Calculated properties

Compound	Space group	Case	observed	Theory	Remark	Result
Mn2ZnGe2O7	P-42_1m	-	-	PBE+U	-	net magnetization 0.0 μB per atom
zinc-blende AlAs	F-43m	+0.8% biaxial strain in the (110) plane	unstrained AlAs (F-43m): volume = 22.67 Å³/atom (diffraction)	RPBE	-	volume 25 Å³/atom
ordered K0.5Li0.5HS	P-4m2	at 8 GPa	-	PBE+D3(BJ)	-	average electron effective mass 0.35 m0
Ta4OsFe2Ir	R-3m	-2.4% uniaxial strain along [0001]	-	PBE	-	net magnetization 0.4 μB per atom
wurtzite zinc monoselenide	P6_3mc	+3% biaxial strain in the (0001) plane, other dimensions held	-	PBEsol	-	E_strained − E_unstrained 17.33 meV/atom; average in-plane stress (tensile positive) 4.037 GPa
inverse perovskite Sc3InN	-	-4.5% biaxial strain in the (001) plane, other dimensions held	-	PBE	-	lowest ω_opt(Γ) (< 0 if imaginary) 166.1 cm⁻¹
beta-dizinc pyrophosphate	C2/m	-	Zn2P2O7 (C2/c): volume = 11.02 Å³/atom (350 K, diffraction)	PBE	-	volume 11 Å³/atom
SnPtSe4	P-3m1	-1% biaxial strain in the (0001) plane	-	LDA	-	electronic DOS in a window of about ±0.2 eV centered on the Fermi energy 0.161 states/eV per atom
cubic strontium titanium trioxide	Pm-3m	+1% biaxial strain in the (001) plane, other dimensions held	unstrained SrTiO3 (cubic perovskite, Pm-3m): electronic permittivity = 5.1 (single crystal, ellipsometry)	PBE	-	lowest ω_opt(Γ) (< 0 if imaginary) -183.8 cm⁻¹; average electronic part of the relative permittivity 6.382
CoNi4Si10	R-3m	-	-	PBE	-	formation enthalpy -0.4 eV per atom
In7P6As	Imm2	-0.5% uniaxial strain along [001]	-	PBE	-	volume 27 Å³/atom
InGaAlSb3	Pmm2	-	-	SCAN	doubtful: the gap is so narrow that the bands may be inverted	average electron effective mass 0.02 m0
MgGe2SnTe5	P3m1	-	-	SCAN	-	electronic DOS in a window of about ±0.2 eV centered on the Fermi energy 0.577 states/eV per atom
SnZnO2	P3m1	-	-	SevenNet-l3i5 (machine-learned potential)	-	volume 16 Å³/atom
Pb2TiHfO6	P4/mmm	-	-	SevenNet-0 (machine-learned potential)	-	volume 13 Å³/atom
ordered NiGe0.5Si0.5	Pmm2	+2.4% uniaxial strain along [100], other dimensions held	-	LDA	-	electronic DOS in a window of about ±0.2 eV centered on the Fermi energy 0.298 states/eV per atom; ⟨v_F⟩ 5.864 10⁵ m/s; E_strained − E_unstrained 4.610 meV/atom; applied uniaxial stress (σ > 0 for tension) 5.194 GPa
ordered Hf0.25Zr0.25Ti0.5O2	Pm	+2% biaxial strain in the (001) plane	-	PBE	-	a-axis lattice constant 4.841 angstrom; b-axis length 3.192 angstrom; cell parameter along the c axis 9.293 angstrom; theoretical density 5.705 g/cm³; average nearest-neighbor distance 2.002 angstrom; minimum distance from O to its nearest neighbors 1.909 angstrom
silicon(IV) oxide	Cc	-3.6% uniaxial strain along [010]	-	rev-vdW-DF2	doubtful	harmonic mean of the directional hole effective masses 2.743 m0
ordered KCl0.75Br0.25	R-3m	-	-	r2SCAN	-	static dielectric constant ε_0 5
ScNbO4	P-4m2	-	-	PBE	-	harmonic mean of the directional hole effective masses 1.402 m0
Sr2CdGaBi4	I-4m2	-	-	PET-OMAD-S (machine-learned potential)	-	volume 29 Å³/atom
AgTi2MnF10	Fddd	-	-	r2SCAN	-	maximum spin magnetic moment on a single atom 4.620 Bohr magnetons
In3AsSb2	I-4m2	-	-	LDA	-	formation enthalpy -0.1 eV per atom
PtS2	-	sheet	-	MACE-MPA-0 (machine-learned potential)	without LO-TO splitting	top zone-centre optical mode 323 cm⁻¹